Relaxed structures from a DFT study of interstitial Mn in GeSi (F-43m)

They can include metastable forms and reference structures, such as a clean host or a free molecule. Learned potentials proposed many of the starting structures, and made any amorphous part.

A periodic cell (Ge64MnSi64, atomic moments summing to 3 μB), relaxed in r2SCAN:
129
Lattice="-11.0936 0 11.0936 0 11.0936 11.0936 -11.0936 11.0936 0" pbc="T T T"
Ge -0.017 0.029 0.016
Ge -8.338 8.329 0.064
Ge -2.769 0.004 2.768
Ge -5.547 2.789 2.761
Ge -8.326 5.541 2.782
Ge -2.774 5.548 2.773
Ge -11.096 8.321 2.779
Ge -5.547 8.323 2.777
Ge -8.319 11.097 2.777
Si -4.162 4.165 4.161
Si -6.935 6.932 4.16
Si -9.706 9.707 4.161
Si -12.478 12.482 4.16
Ge -5.504 0.054 5.503
Ge -2.763 2.789 5.545
Ge -11.093 5.547 5.548
Ge -13.864 8.32 5.548
Ge -8.32 8.322 5.548
Ge -2.778 8.323 5.546
Ge -11.095 11.094 5.547
Ge -5.547 11.095 5.546
Ge -8.32 13.866 5.545
Ge -5.552 5.547 5.551
Si -6.937 4.154 6.936
Si -9.706 6.933 6.933
Si -4.161 6.932 6.934
Si -12.479 9.706 6.935
Si -6.933 9.708 6.933
Si -15.235 12.498 6.941
Si -9.707 12.48 6.934
Si -12.473 15.265 6.939
Ge -13.862 5.544 8.317
Ge -8.321 5.548 8.32
Ge -2.783 5.542 8.325
Ge -16.612 8.338 8.297
Ge -11.092 8.321 8.321
Ge -5.549 8.322 8.319
Ge -0.064 8.328 8.336
Ge -13.866 11.094 8.323
Ge -8.321 11.094 8.32
Ge -2.778 11.096 8.318
Ge -16.649 13.86 8.325
Ge -11.097 13.866 8.321
Ge -5.546 13.866 8.319
Ge -8.323 16.579 8.321
Si -9.705 4.155 9.704
Si -12.48 6.933 9.705
Si -6.935 6.934 9.706
Si -15.254 9.71 9.711
Si -9.708 9.708 9.707
Si -4.162 9.707 9.705
Si -18.03 12.456 9.704
Si -12.48 12.477 9.707
Si -6.935 12.48 9.707
Si -15.261 15.245 9.708
Si -9.72 15.244 9.719
Si -12.495 18.011 9.722
Ge -13.871 2.781 11.092
Ge -11.091 5.547 11.09
Ge -5.55 5.547 11.091
Ge -16.637 5.558 11.091
Ge -13.866 8.323 11.093
Ge -8.322 8.321 11.092
Ge -2.78 8.32 11.095
Ge -16.639 11.093 11.098
Ge -11.095 11.095 11.094
Ge -5.548 11.095 11.093
Ge -19.41 13.861 11.087
Ge -13.87 13.863 11.092
Ge -8.323 13.866 11.096
Ge -11.103 16.633 11.102
Si -12.479 4.163 12.478
Si -15.251 6.942 12.482
Si -9.707 6.933 12.479
Si -18.02 9.713 12.489
Si -12.479 9.705 12.479
Si -6.936 9.707 12.478
Si -20.794 12.489 12.488
Si -15.252 12.476 12.482
Si -9.707 12.477 12.48
Si -4.16 12.482 12.478
Si -18.025 15.248 12.475
Si -12.485 15.244 12.484
Si -6.94 15.265 12.472
Si -15.256 18.023 12.48
Si -9.722 18.011 12.495
Si -12.48 20.795 12.479
Ge -11.093 2.781 13.87
Ge -8.317 5.545 13.861
Ge -11.093 8.323 13.865
Ge -5.549 8.32 13.863
Ge -13.868 11.088 13.867
Ge -8.324 11.093 13.866
Ge -16.642 13.863 13.865
Ge -11.093 13.863 13.869
Ge -13.868 16.64 13.867
Si -6.941 12.498 15.235
Si -15.251 15.245 15.249
Si -18.017 18.017 15.249
Si -15.242 20.794 15.242
Si -12.483 6.942 15.251
Si -15.256 9.704 15.255
Si -9.712 9.71 15.254
Si -18.028 12.479 15.255
Si -12.483 12.476 15.251
Si -9.709 15.244 15.261
Si -20.795 15.258 15.255
Si -12.481 18.023 15.255
Ge -11.091 5.557 16.637
Ge -8.299 8.338 16.611
Ge -11.099 11.093 16.638
Ge -13.867 13.863 16.641
Ge -8.326 13.86 16.648
Ge -16.636 16.633 16.635
Si -12.49 9.713 18.019
Si -15.256 12.479 18.027
Si -9.705 12.457 18.029
Si -18.018 15.244 18.017
Si -12.476 15.248 18.025
Si -20.806 18.024 18.042
Si -15.249 18.017 18.017
Si -17.952 20.827 17.951
Ge -11.089 13.861 19.409
Mn -19.41 19.449 19.412
Ge -19.409 22.154 19.407
Si -12.489 12.489 20.793
Si -15.256 15.258 20.795
Si -18.043 18.023 20.807
Si -20.856 20.776 20.856

A periodic cell (Ge64MnSi64, charge +2, atomic moments summing to 4.4 μB), relaxed in r2SCAN with forces of up to 0.15 eV/Å left:
129
Lattice="-11.0936 0 11.0936 0 11.0936 11.0936 -11.0936 11.0936 0" pbc="T T T"
Ge -2.773 2.774 0.007
Ge -5.496 5.498 0.05
Ge -0.056 0.057 0.056
Ge -8.321 8.32 0.053
Ge -2.773 0.007 2.773
Ge -5.54 2.775 2.773
Ge -0.006 2.774 2.775
Ge -8.316 5.548 2.784
Ge -2.773 5.542 2.773
Ge -11.094 8.325 2.786
Ge -5.547 8.319 2.784
Ge -8.323 11.096 2.784
Si -4.162 4.162 4.163
Si -6.935 6.936 4.168
Si -9.704 9.706 4.168
Si -12.477 12.477 4.163
Ge -5.491 0.056 5.491
Ge -8.318 2.786 5.546
Ge -2.772 2.774 5.541
Ge -11.092 5.55 5.548
Ge -5.547 5.548 5.547
Ge -0.05 5.497 5.496
Ge -13.855 8.325 5.545
Ge -2.784 8.319 5.547
Ge -11.093 11.094 5.547
Ge -5.547 11.094 5.547
Ge -8.324 13.856 5.546
Ge -8.319 8.322 5.553
Si -6.936 4.168 6.935
Si -9.707 6.934 6.933
Si -4.167 6.936 6.934
Si -12.473 9.706 6.936
Si -6.932 9.71 6.932
Si -15.24 12.495 6.95
Si -9.705 12.473 6.935
Si -12.492 15.242 6.949
Ge -8.32 0.054 8.32
Ge -11.094 2.786 8.322
Ge -5.546 2.787 8.317
Ge -13.856 5.548 8.324
Ge -2.784 5.548 8.316
Ge -8.32 5.554 8.32
Ge -16.587 8.32 8.319
Ge -11.088 8.322 8.321
Ge -5.553 8.322 8.319
Ge -0.053 8.32 8.322
Ge -13.856 11.095 8.317
Ge -8.32 11.089 8.32
Ge -2.784 11.096 8.323
Ge -11.094 13.857 8.316
Ge -5.546 13.857 8.324
Ge -8.32 16.587 8.319
Si -9.705 4.168 9.704
Si -12.473 6.936 9.705
Si -6.933 6.935 9.707
Si -15.239 9.725 9.723
Si -9.708 9.71 9.708
Si -4.168 9.706 9.704
Si -18.009 12.497 9.724
Si -12.481 12.482 9.714
Si -6.934 12.473 9.705
Si -9.724 15.238 9.724
Si -15.253 15.255 9.713
Si -12.497 18.01 9.726
Ge -8.323 2.787 11.094
Ge -11.093 5.548 11.093
Ge -5.549 5.55 11.091
Ge -13.856 8.319 11.093
Ge -8.321 8.322 11.088
Ge -2.786 8.325 11.094
Ge -16.634 11.102 11.1
Ge -11.094 11.095 11.093
Ge -5.547 11.094 11.094
Ge -13.867 13.869 11.095
Ge -8.317 13.856 11.094
Ge -11.1 16.634 11.099
Si -12.477 4.163 12.478
Si -9.705 6.936 12.472
Si -15.241 6.95 12.492
Si -18.01 9.726 12.495
Si -12.48 9.714 12.48
Si -6.936 9.706 12.473
Si -20.783 12.496 12.493
Si -15.249 12.486 12.484
Si -9.714 12.482 12.481
Si -4.162 12.478 12.478
Si -6.948 15.242 12.492
Si -18.019 15.256 12.48
Si -12.485 15.251 12.484
Si -15.253 18.02 12.479
Si -9.726 18.01 12.496
Si -12.494 20.784 12.494
Ge -8.324 5.548 13.856
Ge -11.094 8.318 13.856
Ge -5.546 8.325 13.854
Ge -13.867 11.097 13.867
Ge -8.318 11.095 13.856
Ge -16.639 13.869 13.866
Ge -11.095 13.869 13.867
Ge -13.867 16.64 13.867
Si -12.492 6.95 15.241
Si -9.723 9.725 15.239
Si -12.483 12.485 15.25
Si -6.95 12.495 15.24
Si -20.784 15.242 15.241
Si -15.249 15.25 15.249
Si -18.007 18.01 15.236
Si -15.239 20.784 15.239
Si -15.253 9.714 15.253
Si -18.019 12.482 15.252
Si -9.713 15.256 15.253
Si -12.48 18.02 15.253
Ge -8.318 8.32 16.586
Ge -11.099 11.101 16.635
Ge -13.866 13.868 16.639
Ge -16.634 16.634 16.633
Si -12.495 9.725 18.01
Si -15.253 12.482 18.019
Si -9.724 12.497 18.01
Si -18.009 15.237 18.009
Si -12.481 15.255 18.019
Si -20.85 17.974 17.976
Si -15.236 18.01 18.007
Si -17.967 20.857 17.968
Mn -19.414 19.443 19.412
Si -12.493 12.495 20.784
Si -15.24 15.241 20.785
Si -17.977 17.974 20.85
Si -20.86 20.858 20.86

A periodic cell (Ge27MnSi27, charge +1, atomic moments summing to 3.7 μB), relaxed in r2SCAN with forces of up to 0.13 eV/Å left:
55
Lattice="-8.3202 0 8.3202 0 8.3202 8.3202 -8.3202 8.3202 0" pbc="T T T"
Mn -6.926 6.879 1.354
Ge -2.799 0.033 2.765
Si -4.165 4.171 4.143
Si -6.95 6.94 4.146
Si -9.725 9.732 4.143
Ge -5.545 0.03 5.52
Ge -8.303 2.774 5.534
Ge -2.784 2.786 5.53
Ge -5.553 5.548 5.521
Ge -8.343 8.343 5.525
Ge -2.775 8.304 5.53
Ge -5.583 11.097 5.514
Si -6.949 4.19 6.916
Si -4.18 6.949 6.913
Si -9.718 6.952 6.916
Si -12.489 9.732 6.912
Si -6.948 9.722 6.918
Si -9.719 12.494 6.913
Ge -11.084 2.765 8.32
Ge -5.544 2.805 8.286
Ge -2.793 5.548 8.286
Ge -8.331 5.569 8.3
Ge -11.114 8.336 8.295
Ge -5.561 8.332 8.296
Ge -8.33 11.116 8.303
Si -9.714 4.187 9.681
Si -12.498 6.933 9.682
Si -6.945 6.958 9.685
Si -9.716 9.719 9.68
Si -4.182 9.723 9.681
Si -15.259 9.79 9.693
Si -12.496 12.508 9.689
Si -6.928 12.511 9.691
Si -9.774 15.269 9.7
Ge -11.111 11.1 11.047
Ge -8.347 2.803 11.089
Ge -11.11 5.548 11.073
Ge -5.56 5.569 11.07
Ge -8.335 8.334 11.067
Ge -13.852 8.411 11.107
Ge -5.55 11.111 11.077
Ge -8.427 13.833 11.127
Si -9.715 6.947 12.447
Si -6.944 9.719 12.447
Si -12.448 9.747 12.499
Si -9.755 12.438 12.503
Si -15.263 12.51 12.454
Si -12.496 15.272 12.458
Ge -8.345 5.549 13.841
Ge -11.1 13.895 13.84
Si -9.725 9.728 15.211
Si -12.431 12.427 15.18
Si -15.246 15.26 15.189
Ge -13.808 13.81 16.51
Ge -8.345 8.362 16.619

A periodic cell (Ge27MnSi27, charge +1, atomic moments summing to 3.7 μB), relaxed in r2SCAN with forces of up to 0.35 eV/Å left:
55
Lattice="-8.3202 0 8.3202 0 8.3202 8.3202 -8.3202 8.3202 0" pbc="T T T"
Ge -5.512 5.507 0.01
Mn -1.259 1.274 1.465
Ge -2.774 5.538 2.766
Ge -5.545 8.292 2.753
Si -4.147 4.145 4.143
Si -6.914 6.909 4.143
Si -9.681 9.681 4.138
Ge -5.534 5.516 5.526
Ge -0.007 5.526 5.53
Ge -13.844 8.318 5.534
Ge -8.296 8.29 5.522
Ge -2.783 8.285 5.505
Ge -11.084 11.074 5.523
Ge -11.046 5.509 5.55
Ge -5.511 11.048 5.551
Si -6.919 4.143 6.911
Si -9.688 6.933 6.92
Si -4.15 6.909 6.906
Si -12.461 9.695 6.926
Si -6.927 9.688 6.918
Si -9.693 12.457 6.92
Ge -8.289 5.54 8.287
Ge -11.076 8.304 8.305
Ge -5.541 8.283 8.283
Ge -13.87 11.069 8.302
Ge -8.305 11.072 8.302
Ge -11.083 13.85 8.297
Si -9.683 4.203 9.693
Si -12.464 6.93 9.688
Si -6.92 6.922 9.691
Si -15.267 9.679 9.7
Si -9.689 9.693 9.687
Si -4.197 9.683 9.694
Si -12.466 12.457 9.682
Si -6.925 12.459 9.69
Si -9.686 15.244 9.698
Ge -8.259 2.88 11.135
Ge -8.305 8.303 11.071
Ge -11.08 11.07 11.065
Ge -5.54 11.082 11.087
Ge -13.847 13.847 11.057
Ge -8.3 13.848 11.078
Ge -11.186 16.572 11.127
Si -12.472 9.692 12.443
Si -9.695 12.461 12.448
Si -9.69 6.923 12.454
Si -6.918 9.685 12.459
Si -15.173 12.507 12.529
Si -12.497 15.178 12.523
Ge -8.293 11.086 13.83
Si -9.69 9.685 15.166
Si -12.458 12.463 15.24
Si -15.178 15.176 15.197
Ge -8.269 8.244 16.495
Ge -11.065 11.064 16.628

A periodic cell (Ge27MnSi27, atomic moments summing to 3.1 μB), relaxed in r2SCAN:
55
Lattice="-8.3202 0 8.3202 0 8.3202 8.3202 -8.3202 8.3202 0" pbc="T T T"
Ge -5.504 2.799 2.793
Ge -8.282 5.572 2.795
Ge -11.061 8.346 2.796
Si -4.121 4.18 4.189
Si -6.888 6.954 4.186
Si -9.647 9.727 4.174
Ge -11.058 11.083 5.546
Ge -8.294 2.814 5.587
Ge -11.059 5.564 5.568
Ge -5.5 5.565 5.576
Ge -13.854 8.344 5.581
Ge -8.273 8.336 5.574
Ge -8.364 13.878 5.662
Si -12.424 9.7 6.95
Si -6.87 9.726 6.947
Si -6.885 4.187 6.963
Si -9.651 6.941 6.957
Si -4.117 6.953 6.969
Si -9.676 12.434 6.97
Ge -11.058 2.811 8.35
Ge -13.83 5.559 8.346
Ge -11.049 8.305 8.341
Ge -13.834 11.07 8.314
Ge -8.252 11.082 8.35
Ge -11.02 13.875 8.314
Ge -8.266 5.559 8.364
Ge -5.493 8.339 8.36
Ge -16.625 8.369 8.368
Si -12.345 12.399 9.641
Si -9.662 4.184 9.742
Si -12.444 6.946 9.738
Si -6.836 6.918 9.746
Si -15.214 9.738 9.748
Si -9.655 9.701 9.716
Si -4.116 9.743 9.732
Si -6.899 12.505 9.733
Si -9.678 15.279 9.733
Ge -13.66 13.78 10.978
Ge -11.054 5.557 11.125
Ge -13.824 8.338 11.12
Ge -8.29 8.342 11.145
Ge -16.576 11.145 11.137
Ge -11.018 11.069 11.13
Mn -6.871 6.795 12.46
Si -9.719 6.962 12.542
Si -12.452 9.738 12.51
Si -6.904 9.78 12.512
Si -9.668 12.51 12.498
Si -15.174 12.601 12.462
Si -12.442 15.247 12.462
Ge -11.072 8.364 13.916
Ge -13.843 11.148 13.867
Si -9.677 9.752 15.288
Si -12.447 12.508 15.273
Si -15.254 15.287 15.335

A periodic cell (Ge27MnSi27, charge +2, net moment 5 μB), relaxed in HSE06 with forces of up to 0.11 eV/Å left:
55
Lattice="-8.3202 0 8.3202 0 8.3202 8.3202 -8.3202 8.3202 0" pbc="T T T"
Ge -0.064 0.039 0.066
Ge -2.728 2.701 0.073
Ge -5.554 5.533 0.064
Ge -2.734 0.039 2.735
Ge -0.069 2.704 2.732
Ge -5.558 2.768 2.793
Ge -8.323 5.531 2.796
Ge -2.796 5.528 2.798
Ge -5.561 8.292 2.798
Si -4.178 4.152 4.18
Si -6.941 6.915 4.181
Si -9.717 9.694 4.209
Ge -5.56 0.045 5.559
Ge -8.327 2.767 5.561
Ge -11.058 5.532 5.566
Ge -5.559 5.526 5.562
Ge -0.062 5.534 5.555
Ge -8.322 8.292 5.561
Ge -2.795 8.292 5.563
Ge -5.558 11.029 5.56
Ge -11.111 11.087 5.56
Si -6.942 4.151 6.943
Si -4.178 6.915 6.943
Si -9.711 6.944 6.967
Si -12.471 9.709 6.967
Si -6.96 9.688 6.961
Si -9.725 12.456 6.963
Ge -8.323 5.529 8.323
Ge -2.792 5.532 8.325
Ge -11.098 8.314 8.342
Ge -5.558 8.293 8.323
Ge -13.879 11.087 8.328
Ge -8.333 11.076 8.335
Si -9.718 4.187 9.721
Si -12.472 6.944 9.731
Si -6.967 6.945 9.71
Si -15.231 9.695 9.723
Si -9.722 9.711 9.719
Si -4.208 9.694 9.72
Si -12.476 12.458 9.713
Si -6.961 12.457 9.727
Si -9.718 15.211 9.721
Ge -5.564 5.534 11.056
Ge -8.342 8.316 11.097
Ge -11.106 11.077 11.107
Si -15.327 12.4 12.434
Si -12.428 15.303 12.43
Si -9.728 6.945 12.472
Si -12.477 9.686 12.48
Si -6.968 9.71 12.472
Si -9.713 12.457 12.478
Mn -13.88 13.894 13.879
Si -9.72 9.694 15.233
Si -12.43 12.398 15.331
Si -15.33 15.303 15.332

A periodic cell (Ge27MnSi27, charge +1, net moment 4 μB), relaxed in HSE06 with forces of up to 0.18 eV/Å left:
55
Lattice="-8.3202 0 8.3202 0 8.3202 8.3202 -8.3202 8.3202 0" pbc="T T T"
Ge -2.775 2.753 0.027
Ge -0.062 0.042 0.054
Ge -5.566 5.539 0.062
Ge -2.75 0.041 2.74
Ge -0.051 2.736 2.747
Ge -2.79 5.532 2.795
Ge -5.56 8.294 2.792
Si -4.174 4.151 4.176
Si -6.944 6.916 4.176
Si -9.714 9.704 4.195
Ge -5.561 0 5.56
Ge -11.051 5.537 5.556
Ge -5.56 5.526 5.561
Ge -0.03 5.541 5.561
Ge -8.328 8.296 5.559
Ge -2.789 8.293 5.563
Ge -5.562 10.995 5.558
Ge -11.109 11.085 5.564
Si -6.944 4.151 6.947
Si -4.175 6.914 6.946
Si -9.712 6.939 6.959
Si -12.484 9.699 6.954
Si -6.962 9.679 6.962
Si -9.716 12.465 6.954
Ge -8.325 5.534 8.33
Ge -11.103 8.31 8.336
Ge -5.558 8.292 8.331
Ge -13.875 11.085 8.331
Ge -8.335 11.074 8.336
Ge -11.109 13.847 8.331
Si -9.727 4.174 9.712
Si -12.48 6.937 9.726
Si -6.954 6.934 9.723
Si -15.243 9.704 9.726
Si -9.72 9.7 9.721
Si -4.198 9.712 9.707
Si -12.484 12.465 9.725
Si -6.958 12.46 9.724
Si -9.721 15.228 9.721
Ge -5.558 5.541 11.092
Ge -8.336 8.309 11.105
Ge -11.104 11.074 11.106
Ge -5.563 11.084 11.114
Ge -8.329 13.849 11.108
Si -12.414 15.295 12.447
Si -9.719 6.934 12.486
Si -12.477 9.678 12.478
Si -6.955 9.697 12.486
Si -15.29 12.394 12.475
Si -9.713 12.46 12.481
Ge -8.326 11.084 13.878
Mn -13.87 13.861 13.89
Si -9.733 9.713 15.244
Si -12.49 12.439 15.263
Si -15.32 15.298 15.341

A periodic cell (Ge27MnSi27, charge -1, net moment 2 μB), relaxed in HSE06:
55
Lattice="-8.3202 0 8.3202 0 8.3202 8.3202 -8.3202 8.3202 0" pbc="T T T"
Ge -0.026 0.021 0.019
Ge -5.561 5.526 0.033
Ge -2.759 0.021 2.753
Ge -0.005 2.774 2.775
Ge -2.775 5.554 2.78
Ge -5.545 8.313 2.773
Si -4.162 4.161 4.164
Si -6.938 6.935 4.161
Si -9.707 9.719 4.176
Ge -2.772 8.31 5.543
Ge -5.541 0.04 5.558
Ge -5.547 5.547 5.552
Ge -8.325 8.312 5.554
Ge -5.547 11.028 5.55
Ge -11.091 11.096 5.564
Ge -8.337 13.838 5.566
Si -6.934 4.161 6.937
Si -9.72 6.939 6.93
Si -4.158 6.936 6.941
Si -12.473 9.713 6.943
Si -6.943 9.7 6.939
Si -9.699 12.484 6.948
Ge -8.321 5.553 8.32
Ge -11.095 8.318 8.324
Ge -5.555 8.313 8.325
Ge -13.854 11.095 8.327
Ge -8.323 11.077 8.326
Ge -11.091 13.852 8.322
Si -9.712 4.171 9.707
Si -12.486 6.94 9.703
Si -6.928 6.935 9.72
Si -15.244 9.72 9.712
Si -9.706 9.704 9.713
Si -4.176 9.723 9.701
Si -12.464 12.484 9.713
Si -6.951 12.486 9.707
Si -9.71 15.238 9.709
Ge -8.315 8.316 11.101
Ge -11.093 11.078 11.096
Ge -5.562 11.095 11.093
Ge -13.851 13.836 11.072
Ge -8.324 13.856 11.097
Si -9.692 6.935 12.491
Si -12.478 9.699 12.477
Si -6.937 9.711 12.483
Si -15.244 12.453 12.486
Si -9.716 12.487 12.471
Si -12.456 15.299 12.459
Ge -8.325 11.096 13.857
Mn -13.868 13.845 13.87
Ge -11.074 13.845 13.86
Si -9.715 9.722 15.24
Si -12.503 12.466 15.245
Si -15.276 15.3 15.284
Ge -11.101 11.1 16.635

A periodic cell (Ge27MnSi27, charge +3), relaxed in HSE06 with forces of up to 0.12 eV/Å left:
55
Lattice="-8.3202 0 8.3202 0 8.3202 8.3202 -8.3202 8.3202 0" pbc="T T T"
Ge -2.778 2.782 0.022
Ge -5.582 5.559 0.049
Ge -0.054 0.071 0.052
Ge -2.746 0.074 2.746
Ge -5.559 2.766 2.797
Ge -0.023 2.784 2.773
Ge -8.324 5.538 2.796
Ge -2.794 5.54 2.796
Ge -5.561 8.305 2.797
Si -4.176 4.137 4.176
Si -6.94 6.909 4.182
Si -9.698 9.7 4.199
Ge -11.075 5.556 5.539
Ge -5.558 0.004 5.561
Ge -8.325 2.768 5.563
Ge -2.794 2.768 5.56
Ge -5.559 5.533 5.561
Ge -0.042 5.554 5.582
Ge -8.324 8.307 5.561
Ge -2.795 8.301 5.561
Ge -5.56 11.046 5.557
Si -6.944 4.138 6.944
Si -4.18 6.907 6.942
Si -9.717 6.928 6.96
Si -12.48 9.668 6.961
Si -6.958 9.689 6.96
Si -9.715 12.434 6.962
Ge -5.559 2.769 8.325
Ge -8.327 5.54 8.326
Ge -2.791 5.537 8.325
Ge -11.097 8.309 8.344
Ge -5.559 8.305 8.325
Ge -8.337 11.07 8.342
Si -9.723 4.167 9.719
Si -12.479 6.929 9.725
Si -6.959 6.926 9.717
Si -15.242 9.698 9.74
Si -9.72 9.687 9.723
Si -4.198 9.7 9.699
Si -12.477 12.436 9.722
Si -6.959 12.437 9.719
Si -9.719 15.2 9.722
Ge -5.536 5.555 11.076
Ge -8.339 8.309 11.098
Ge -11.101 11.073 11.104
Si -12.44 15.238 12.444
Si -9.72 6.927 12.479
Si -12.478 9.685 12.481
Si -6.959 9.669 12.482
Si -15.26 12.448 12.501
Si -9.72 12.438 12.48
Mn -13.874 13.863 13.889
Si -9.741 9.699 15.24
Si -12.503 12.454 15.259
Si -15.316 15.238 15.319

A periodic cell (Ge27MnSi27, charge +3, net moment 4 μB), relaxed in HSE06 with forces of up to 0.13 eV/Å left:
55
Lattice="-8.3202 0 8.3202 0 8.3202 8.3202 -8.3202 8.3202 0" pbc="T T T"
Ge -0.071 0.059 0.074
Ge -2.732 2.715 0.069
Ge -5.562 5.54 0.063
Ge -2.727 0.058 2.728
Ge -0.064 2.718 2.735
Ge -5.555 2.774 2.792
Ge -8.327 5.539 2.794
Ge -2.793 5.532 2.796
Ge -5.564 8.297 2.798
Si -4.175 4.144 4.179
Si -6.941 6.904 4.179
Si -9.713 9.691 4.208
Ge -5.56 0.054 5.559
Ge -8.329 2.774 5.564
Ge -2.789 2.774 5.557
Ge -11.059 5.539 5.558
Ge -5.559 5.531 5.561
Ge -0.061 5.542 5.563
Ge -8.323 8.296 5.556
Ge -2.795 8.297 5.566
Ge -5.559 11.024 5.561
Si -6.942 4.144 6.943
Si -4.176 6.904 6.943
Si -9.71 6.935 6.966
Si -12.471 9.705 6.968
Si -6.964 9.675 6.965
Si -9.727 12.447 6.966
Ge -5.563 2.773 8.33
Ge -8.325 5.532 8.325
Ge -2.79 5.54 8.329
Ge -11.1 8.316 8.341
Ge -5.553 8.297 8.324
Ge -8.335 11.078 8.337
Si -9.719 4.176 9.721
Si -12.473 6.935 9.732
Si -6.967 6.936 9.709
Si -15.232 9.691 9.727
Si -9.721 9.697 9.719
Si -4.207 9.69 9.716
Si -12.474 12.447 9.711
Si -6.964 12.447 9.73
Si -9.719 15.207 9.722
Ge -5.557 5.542 11.057
Ge -8.341 8.318 11.099
Ge -11.103 11.078 11.104
Si -15.315 12.392 12.444
Si -12.417 15.298 12.42
Si -9.73 6.936 12.474
Si -12.474 9.675 12.476
Si -6.969 9.706 12.471
Si -9.711 12.447 12.475
Mn -13.883 13.925 13.88
Si -9.724 9.69 15.234
Si -12.44 12.391 15.319
Si -15.34 15.299 15.343

A periodic cell (Ge27MnSi27, net moment 5 μB), relaxed in HSE06 with forces of up to 0.20 eV/Å left:
55
Lattice="-8.3202 0 8.3202 0 8.3202 8.3202 -8.3202 8.3202 0" pbc="T T T"
Ge -2.779 2.76 0.022
Ge -0.076 0.036 0.068
Ge -5.574 5.537 0.061
Ge -2.731 0.035 2.728
Ge -0.048 2.739 2.75
Ge -2.79 5.535 2.795
Ge -5.559 8.296 2.788
Si -4.175 4.146 4.178
Si -6.945 6.918 4.174
Si -9.71 9.704 4.187
Ge -11.051 5.538 5.546
Ge -5.559 5.524 5.561
Ge -0.028 5.541 5.57
Ge -8.33 8.298 5.56
Ge -2.785 8.295 5.563
Ge -5.564 10.994 5.557
Ge -11.106 11.076 5.562
Si -6.943 4.146 6.945
Si -4.174 6.917 6.948
Si -12.497 9.695 6.943
Si -9.713 6.937 6.951
Si -6.959 9.68 6.961
Si -9.72 12.468 6.952
Ge -8.326 5.536 8.33
Ge -11.107 8.309 8.331
Ge -5.559 8.294 8.337
Ge -13.878 11.075 8.332
Ge -8.335 11.078 8.338
Ge -11.105 13.847 8.335
Si -9.727 4.18 9.712
Si -12.488 6.935 9.724
Si -6.949 6.931 9.725
Si -15.251 9.703 9.727
Si -9.72 9.701 9.72
Si -4.189 9.712 9.708
Si -12.489 12.467 9.721
Si -6.953 12.463 9.729
Si -9.719 15.24 9.722
Ge -8.332 8.31 11.11
Ge -11.102 11.078 11.106
Ge -5.56 11.073 11.113
Ge -8.331 13.847 11.106
Ge -13.872 13.859 11.095
Si -12.42 15.304 12.446
Si -9.717 6.933 12.491
Si -12.481 9.68 12.481
Si -6.943 9.695 12.497
Si -15.289 12.404 12.475
Si -9.707 12.465 12.484
Ge -8.329 11.074 13.88
Mn -13.873 13.862 13.889
Ge -13.882 16.612 13.879
Si -9.734 9.714 15.251
Si -12.493 12.449 15.261
Si -15.317 15.308 15.34

A periodic cell (Ge27MnSi27, net moment 3 μB), relaxed in HSE06:
55
Lattice="-8.3202 0 8.3202 0 8.3202 8.3202 -8.3202 8.3202 0" pbc="T T T"
Ge -0.045 0.049 0.044
Ge -2.755 0.05 2.753
Ge -0.011 2.775 2.786
Ge -2.793 5.533 2.791
Ge -5.557 8.297 2.786
Si -4.176 4.15 4.179
Si -6.949 6.921 4.171
Si -9.703 9.721 4.192
Ge -11.064 5.525 5.541
Ge -5.559 5.536 5.561
Ge -8.333 8.298 5.561
Ge -2.786 8.297 5.559
Ge -5.557 10.994 5.562
Ge -11.111 11.081 5.57
Ge -8.376 13.841 5.582
Si -6.94 4.151 6.944
Si -9.72 6.926 6.947
Si -12.494 9.687 6.946
Si -4.169 6.92 6.952
Si -6.959 9.682 6.958
Si -9.723 12.466 6.967
Ge -8.328 5.532 8.327
Ge -11.107 8.301 8.332
Ge -5.563 8.296 8.335
Ge -13.869 11.083 8.33
Ge -8.337 11.066 8.339
Ge -2.791 11.095 8.331
Ge -11.1 13.849 8.34
Ge -5.583 13.845 8.373
Si -9.72 4.165 9.72
Si -12.493 6.926 9.717
Si -6.948 6.922 9.723
Si -15.246 9.719 9.735
Si -9.715 9.686 9.725
Si -4.193 9.719 9.703
Si -12.471 12.467 9.719
Si -6.968 12.468 9.725
Si -9.719 15.249 9.72
Ge -8.326 8.298 11.115
Ge -11.1 11.067 11.104
Ge -5.566 11.083 11.11
Ge -13.854 13.843 11.07
Ge -8.338 13.851 11.102
Si -12.416 15.277 12.423
Si -9.72 6.923 12.493
Si -12.481 9.682 12.482
Si -6.943 9.692 12.498
Si -15.255 12.454 12.51
Si -9.714 12.468 12.474
Ge -8.329 11.083 13.874
Mn -13.875 13.85 13.886
Ge -13.877 16.6 13.881
Si -9.737 9.72 15.248
Si -12.505 12.461 15.252
Si -15.343 15.275 15.337

A periodic cell (Ge27MnSi27, charge +2, net moment 5 μB), relaxed in DD-RSH-CAM with forces of up to 0.16 eV/Å left:
55
Lattice="-8.3202 0 8.3202 0 8.3202 8.3202 -8.3202 8.3202 0" pbc="T T T"
Ge -0.072 0.046 0.074
Ge -2.717 2.69 0.084
Ge -5.553 5.533 0.067
Ge -2.725 0.046 2.727
Ge -0.079 2.693 2.721
Ge -5.559 2.769 2.794
Ge -8.323 5.531 2.796
Ge -2.798 5.528 2.8
Ge -5.561 8.29 2.8
Si -4.178 4.152 4.181
Si -6.941 6.913 4.181
Si -9.718 9.694 4.212
Ge -5.56 0.047 5.559
Ge -8.326 2.768 5.56
Ge -2.791 2.768 5.561
Ge -11.055 5.532 5.566
Ge -5.559 5.525 5.562
Ge -0.065 5.534 5.554
Ge -8.321 8.291 5.56
Ge -2.797 8.29 5.563
Ge -5.558 11.026 5.56
Si -6.941 4.151 6.943
Si -4.178 6.914 6.943
Si -9.71 6.945 6.968
Si -12.471 9.711 6.967
Si -6.961 9.688 6.962
Si -9.726 12.457 6.963
Ge -5.558 2.767 8.327
Ge -8.321 5.529 8.322
Ge -2.792 5.532 8.325
Ge -11.098 8.314 8.342
Ge -5.558 8.292 8.322
Ge -8.333 11.077 8.335
Si -9.718 4.192 9.721
Si -12.471 6.945 9.733
Si -6.968 6.947 9.709
Si -15.228 9.695 9.722
Si -9.722 9.712 9.719
Si -4.211 9.694 9.721
Si -12.476 12.458 9.712
Si -6.962 12.457 9.728
Si -9.718 15.21 9.721
Ge -5.565 5.534 11.053
Ge -8.342 8.317 11.097
Ge -11.106 11.078 11.107
Si -15.34 12.389 12.42
Si -12.416 15.316 12.419
Si -9.73 6.947 12.471
Si -12.477 9.686 12.479
Si -6.968 9.711 12.471
Si -9.712 12.458 12.478
Mn -13.88 13.888 13.88
Si -9.719 9.694 15.23
Si -12.416 12.387 15.345
Si -15.341 15.316 15.343
